PBE0 predicts that Zn2SiO4 [I-42m] has a calculated smallest direct gap of 5.863 eV. Experiment gives Zn2SiO4 (willemite, R-3) a band gap of 5.4 eV.

SOGGA11-X gives YSc3O8 [Cm] a calculated smallest direct gap of 7.854 eV.

MN15-L gives InSbTeO6 [P312] a calculated smallest direct gap of 1.868 eV.

DFT-HSE06 gives MgRaPH [P3m1] (-0.5% isotropic strain within the (0001) plane) a calculated smallest direct gap of 3.043 eV, an energy relative to the unstrained cell of 0.476 meV/atom and a mean in-plane stress, positive in tension of -0.600 GPa.

DFT-HSE06 gives M-TaYO4 (at 1.5 GPa) a calculated smallest direct gap of 5.906 eV. When TaYO4 (C2/c) at ambient pressure is measured, the band gap is 5.0 eV (transmittance).

r2SCAN+D4 gives Ga2Zn2O5 [R3m] a calculated smallest direct gap of 1.764 eV.

DFT-HSE06 gives Zn3BeTe4 [P-43m] ((001) plane strained biaxially by +3%, remaining dimensions unchanged) a calculated smallest direct gap of 2.308 eV.

DFT-HSE06 predicts that ordered InP0.25As0.25Sb0.5 [Pmm2] (-0.5% isotropic strain within the (001) plane) has a calculated smallest direct gap of 0.363 eV.

DFT-PBEsol gives TiPtSi [F-43m] a calculated smallest direct gap of 1.736 eV.

DFT (LDA) predicts that YPb2SbO6 [C2/m] has a calculated smallest direct gap of 2.272 eV.

SCAN predicts that ordered Mg0.5Zn0.5Se0.5Te0.5 [Cc] has a calculated smallest direct gap of 2.254 eV.

DFT-HSE06 predicts that ordered AlP0.6As0.4 [R3m] has a calculated smallest direct gap of 3.007 eV and a hole mass (harmonic mean over directions) of 0.360 m_e.

r2SCANh predicts that VCu2AuSe4 [P-42m] (constrained to the AgCu2VSe4 lattice) has a calculated smallest direct gap of 1.738 eV.

revM11 gives ZrBi2CaO6 [R3] (at 6 GPa) a calculated smallest direct gap of 9.390 eV.

DD-RSH-CAM predicts that Sc4Se3SCl4 [Fmm2] (+1% isotropic strain within the (001) plane) has a calculated smallest direct gap of 3.353 eV.

DFT (LDA) predicts that PbZn3Hg2S5Se [Cm] has a calculated smallest direct gap of 0.767 eV.